Within hybrid DFT (HSE06), the (10-10) surface of Ca3Ag3P2As (space group P-62m) (18.1 Å film) (remark: doubtful: the step to a band edge, which was taken from another method's bands, may not hold here) is found to have a calculated band gap of 0.00 eV.

SnCdSSe (space group R3m) was studied in DFT (LDA), where its calculated band gap equals 0.51 eV.

A sheet of tetradymite-type Sb2SeTe2 (space group R-3m) (2 layers) was studied in DFT (LDA), where its calculated band gap equals 0.32 eV. Experimentally, bulk Sb2SeTe2 (R-3m) has a band gap of 0.34 eV (296 K, optical transmission).

Within DFT-PBE, the (10-10) surface of ZrTi2C3 (space group P-3m1) (8.2 Å film) is found to have a calculated band gap of 0.00 eV.

Within HSE06@PBE, a freestanding sheet of MgSn5O6 (space group Pm) (thickness of 2 layers) is found to have a calculated band gap of 1.93 eV.

Within hybrid DFT (HSE06), Mg2Hg2STe3 (space group Pmm2) is found to have a calculated band gap of 1.19 eV.

Within DFT (r2SCAN), a (0001)-oriented β-Sn3N4 surface (space group P6_3/m) (3.4 Å thin film) is found to have a calculated band gap of 1.53 eV. Measurements on bulk Sn3N4 (γ, spinel, Fd-3m) find a band gap of 1.55 eV.

Within r2SCAN+D4, a (11-20)-oriented BeZn2SSe2 surface (space group P3m1) (7.6 Å thin film) is found to have a calculated band gap of 3.04 eV.

A film with its surfaces parallel to the (110) planes of ScAg (approx. thickness 10 Å, Li instead of the outermost Sc) was studied in DFT-PBEsol, where its calculated band gap equals 0.00 eV.

Within hybrid DFT (HSE06), a freestanding sheet of graphite (C) (space group P6_3/mmc) (1 ML) is found to have a calculated band gap of 0.00 eV. In experiments on C (P63/mmc), the band gap is 0.0 eV (film, 1 layer, electrical transport in field-effect transistors).

Within PW91, a (1 1 1)-oriented Fe surface (space group Fm-3m) (17.7 Å thin film) (remark: doubtful) is found to have a calculated band gap of 0.00 eV. Experiment gives bulk Fe (phase not stated) a band gap of 0 eV (a metal, no gap).

Within HSE06@PBE, CdInGaO4 (space group Imma) is found to have a calculated band gap of 2.42 eV.